First-principles data

calcium hexaboride(110) surface (space group Pm-3m, #221), film thickness 8.8 Å
functional: DFT (r2SCAN)
calculated bandgap energy: 0.00 eV
lab value: bulk CaB6 (cubic hexaboride, Pm-3m): band gap = 1.15 eV (single crystal, ARPES combined with RIXS and x-ray absorption)